Lattice constant a: theory against experiment

MnIn2O4 (Fd-3m)
- calculated, PBE+U: 9.172 Å
- calculated, PBE: 9.123 Å
- calculated, PBEsol: 9.004 Å
- experiment: 9.007 Å (powder)

tetragonal double perovskite Cs2AgAuCl6
- calculated, r2SCAN: 7.282 Å
- calculated, HSE06: 7.463 Å
- calculated, PBEsol: 7.195 Å
- experiment: 7.38 Å (tetragonal perovskite superlattice)

ordered inverse spinel Zn2TiO4
- calculated, HSE06: 6.014 Å
- calculated, PBE: 6.08 Å
- experiment: 5.993 Å (diffraction)
- experiment: 6.007 Å (powder XRD)

CeGaO3 (Pm-3m)
- calculated, PBEsol: 3.845 Å
- experiment: 3.87 Å (cubic perovskite, 298 K)

SrLa2Cu2O6 (I4/mmm)
- calculated, PBEsol: 3.823 Å
- experiment: 3.865 Å (tetragonal)
- experiment: 3.865 Å
- experiment: 3.86 Å

buetschliite-type K2MnSe2O6
- calculated, PBE+U: 5.71 Å
- experiment: 5.615 Å (diffraction)

TmNi4In (F-43m)
- calculated, PBEsol: 6.917 Å
- experiment: 7.008 Å (polycrystal, powder X-ray diffraction)
- experiment: 6.994 Å (diffraction)

NbSe2 (P63/mmc)
- calculated, rev-vdW-DF2: 3.452 Å
- calculated, r²SCAN+rVV10: 3.477 Å
- calculated, r²SCAN+D3(BJ): 3.47 Å
- calculated, rVV10: 3.514 Å
- calculated, PBE+D3(BJ): 3.422 Å
- experiment: 3.44 Å (4H, phase reported at Nb excess x 0.05-0.17)

defect chalcopyrite ZnAl2Se4
- calculated, r2SCAN: 5.571 Å
- calculated, PBE: 5.627 Å
- calculated, PBEsol: 5.519 Å
- experiment: 5.503 Å (defect chalcopyrite, 298 K)
- experiment: 5.556 Å (X-ray diffraction)
- experiment: 5.5 Å (chalcopyrite type)

SrPtSb-type BaPtAs
- calculated, r2SCAN: 4.332 Å
- experiment: 4.308 Å (single crystal, 100 K, single-crystal X-ray diffraction)

K2ThF6 (P-62m)
- calculated, r2SCAN: 6.561 Å
- calculated, HSE06: 6.624 Å
- calculated, PBEsol: 6.555 Å
- experiment: 6.565 Å (β1, hexagonal)
- experiment: 6.58 Å (β1)

Mg2Tl (P-62m)
- calculated, r2SCAN: 8.125 Å
- experiment: 8.083 Å (Fe2P type, powder, Guinier X-ray diffraction)

EuSi2 (I41/amd)
- calculated, PBEsol: 4.14 Å
- calculated, PBE: 4.242 Å
- experiment: 4.304 Å (α-ThSi2 type)
- experiment: 4.29 Å

Rb3As (P63/mmc)
- calculated, PBEsol: 6.026 Å
- calculated, r2SCAN: 6.083 Å
- experiment: 6.05 Å (Na3As type)

L12 FePd3 (Pm-3m)
- calculated, r2SCAN: 3.86 Å
- calculated, PBE: 3.888 Å
- calculated, rev-vdW-DF2: 3.861 Å
- calculated, optB86b-vdW: 3.857 Å
- calculated, revPBE: 3.916 Å
- calculated, LDA: 3.788 Å
- calculated, HSE06: 3.869 Å
- calculated, PBEsol: 3.826 Å
- experiment: 3.851 Å (cP4, L1_2 type)

NdCrO3 (Pm-3m)
- calculated, PBEsol: 3.789 Å
- experiment: 3.89 Å (diffraction)